Within DFT-r2SCAN, a neutral Si vacancy (site 3 of 3) in TaSi3C4 in Cm (24-atom cell) is found to have a maximum displacement of a host atom from its unrelaxed position of 2.849 Å. C in R-3m was studied in DFT (LDA), where its mean atomic volume equals 9 Å3/atom. In experiments on C (Fd-3m), the volume is 5.67 Å³/atom (323 K, diffraction). Within DFT (LDA), a mercury substitutional on indium in In3ScAl2N6 in P31m, #157 (on 1 of 9 sublattice sites) (remark: doubtful: the moment doesn't fit the electron count, so bands are partly filled on this k-mesh) is found to have a total magnetic moment per cell of 0.897 μ_B and a largest local spin magnetic moment μ_spin of 0.230 μ_B. A neutral nitrogen interstitial in ordered Mg0.75Zn0.25SiN2 in P1, #1 (32-atom supercell) was studied in r2SCAN+D3(BJ)-ATM, where its total magnetic moment per cell equals 1 μ_B and its largest local spin magnetic moment μ_spin equals 0.199 μ_B. Within DFT-PBEsol, Co2PdNi in R-3m, #166 is found to have a magnetic moment of 1.1 μ_B/atom. Within DFT-PBE, the (0001) surface of β-Si3N4 in P63/m (7.3 Å film) is found to have a CBM depth below vacuum of 3.9 eV. In the lab, Si3N4 (amorphous) shows an electron affinity of 2 eV. Within DFT-PBE, Ga substituting for Si (site 1 of 2) in SiO2 in P-1 (1 in 12) is found to have a total magnetic moment per cell of 1 μ_B and a largest local spin magnetic moment μ_spin of 0.161 μ_B. the AlBN2 (11-20) surface in P3m1, #156 (8.6 Å thin film) was studied in PW91, where its CBM depth below vacuum equals 2.4 eV. Within DFT-PBEsol, Ta3Ge4Si2 in C2, #5 (remark: doubtful) is found to have an electronic DOS in a window of about ±0.2 eV centered on the Fermi energy of 0.365 states/eV per atom. Ru2HgSi in P4/mmm, #123 was studied in DFT-PBE (remark: doubtful: it includes the strain energy of another functional's geometry), where its formation energy equals -0.1 eV atom⁻¹. Neutral antisite sulfur on the selenium sublattice (next to 3 W) in ordered W0.75Mo0.25S1.25Se0.75 in Pm, #6 (24-site supercell, all Δμ = 0 relative to the elemental phases) was studied in DFT-PBEsol (remark: doubtful: it includes the strain energy of another functional's geometry), where its defect formation enthalpy ΔH_f equals -0.6 eV. Within DFT-PBE, a (010)-oriented surface of lautite (CuAsS) (7.7 Å thin film) is found to have an electronic DOS in a window of about ±0.2 eV centered on the Fermi energy of 0.317 states/eV per atom.